We ran MACE-MPA-0 (machine-learned potential) on Zn2SiGeN4 [Pc, monoclinic] (+2% (001) biaxial strain) and found that its mean atomic volume is 12 A^3/atom.

We ran PBEsol on the yttrium thallium bromide YTlBr4 [Cmmm, orthorhombic] (+1.5% uniaxial deformation along [001]) and found that its E(ε) − E(0) is 0.642 meV/atom and its uniaxial stress (tension positive) is 0.385 GPa.

When the scandium gallium aluminum nitride Sc2GaAlN4 [Imm2, orthorhombic] (+0.5% uniaxial deformation along [010]) is calculated with PBEsol, the maximum first-shell bond length around scandium is 2.280 Å and the ⟨ε⊥⟩ is -0.127 %.

In the lab, GaAs (F-43m) shows a volume of 22.59 Å³/atom (diffraction). We ran PBEsol on wurtzite GaAs and found that its mean atomic volume is 23 A^3/atom.

We ran PBEsol on RbLiF2 [C2/c] (+0.8% uniaxial strain along [100]) and found that its maximum first-shell bond length around lithium is 1.880 Å and its ⟨ε⊥⟩ is -0.212 %.

When CaZrMn2Co2 [Imm2] (-1% biaxial strain in the (001) plane) is calculated with PBEsol, the lattice constant a is 4.929 Å, the length of lattice vector b is 5.008 Å, the lattice constant c is 6.919 Å, the density is 6.981 g/cc, the average nearest-neighbour interatomic distance is 2.589 Å and the shortest bond length from Zr to its first coordination sphere is 2.855 Å.

When B6PSb5 [P3m1, trigonal] is calculated with TPSS, the mean atomic volume is 17 A^3/atom.

Measurements on Ag (Fm-3m) at ambient pressure find a volume of 17.06 Å³/atom (diffraction). We ran r²SCAN on fcc Ag (P = 6 GPa) and found that its mean atomic volume is 16 A^3/atom.

We ran WC on ordered Cd0.5Hg0.5Se [P-4m2, tetragonal] ((001) in-plane biaxial strain of +1%, no out-of-plane cell relaxation) and found that its E(ε) − E(0) is 1.953 meV/atom and its direction-averaged in-plane stress σip (positive for tension) is 1.043 GPa.

We ran PBE on the lithium manganese sulfide LiMn2S4 [Fd-3m, cubic] (-1.5% uniaxial deformation along [110]) and found that its maximum spin magnetic moment on a single atom is 2.456 μ_B, its E(ε) − E(0) is 0.856 meV/atom and its uniaxial stress (tension positive) is -1.128 GPa.

When the magnesium zirconium oxide MgZrO3 [R-3, rhombohedral] (P = 3 GPa) is calculated with PET-OMat-S (machine-learned potential), the mean atomic volume is 12 A^3/atom.

When the indium aluminum antimonide In2AlSb3 [I-4m2, tetragonal] is calculated with SCAN, the theoretical min. direct gap is 0.332 eV.

When InAl2PAs2 [I-4m2, tetragonal] is calculated with r²SCAN, the theoretical min. direct gap is 1.707 eV.

We ran PBE on the calcium bismuth oxide CaBi2O4 [Cmcm, orthorhombic] and found that its mean atomic volume is 16 A^3/atom.

We ran PBE on the rhenium molybdenum oxide Re2MoO9 [P4/mmm, tetragonal] (-1.2% (001) biaxial strain) and found that its direction-averaged in-plane stress σip (positive for tension) is -8.231 GPa.

When ScAsSe2Te [R3m, rhombohedral] is calculated with PBEsol, the theoretical energy gap is 0.2 eV.